Computed values

We ran r²SCAN on Zn<sub>3</sub>NbHf<sub>2</sub> in P4/mmm and found that its V/N is 17.1 A^3/atom. We ran r²SCAN on AlCoRh<sub>2</sub> in Fm-3m and found that its V/N is 13.0 A^3/atom. We ran r2SCAN+U on Bi<sub>2</sub>CeO<sub>4</sub>Te in P4/mmm and found that its V/N is 17.8 A^3/atom. We ran r2SCAN+rVV10 on La<sub>6</sub>Sb<sub>3</sub>P<sub>2</sub>Se in C2/m and found that its V/N is 31.1 A^3/atom. When HfMnLi<sub>2</sub>O<sub>4</sub> in I-4m2 is calculated with r2SCAN+U, the V/N is 10.4 A^3/atom. We ran r²SCAN on GaCrRu<sub>2</sub> in P4/mmm and found that its V/N is 13.2 A^3/atom. When Al<sub>2</sub>AuIr<sub>2</sub>CoTi<sub>2</sub> in P-4m2 is calculated with r²SCAN, the V/N is 14.4 A^3/atom. We ran r2SCAN+rVV10 on La<sub>4</sub>GeP<sub>2</sub>Se in P2/m and found that its V/N is 28.5 A^3/atom. When MnBeCa<sub>2</sub>O<sub>5</sub> in Cmc2<sub>1</sub> is calculated with r2SCAN+U, the V/N is 10.6 A^3/atom. When C<sub>22</sub>H<sub>14</sub>F<sub>2</sub> in P-1 is calculated with r2SCAN+rVV10, the V/N is 9.6 A^3/atom. When Pd<sub>4</sub>Sc<sub>3</sub>Ge<sub>4</sub> in Immm is calculated with r²SCAN, the V/N is 17.1 A^3/atom. We ran r²SCAN on TiMnS<sub>3</sub> in R-3 and found that its V/N is 18.5 A^3/atom. When MnCr<sub>3</sub> in P4/mmm is calculated with r²SCAN, the V/N is 13.5 A^3/atom. We ran r²SCAN on Nb2S in C2/m and found that its V/N is 17.7 A^3/atom. When anti-Th3P4-type Yb<sub>4</sub>As<sub>3</sub> is calculated with r²SCAN, the V/N is 24.0 A^3/atom. Measurements on Yb4As3 (R3c) find a volume of 24.48 Å³/atom (diffraction). When CuNaF<sub>3</sub> in P2<sub>1</sub>/c is calculated with r²SCAN, the V/N is 11.6 A^3/atom.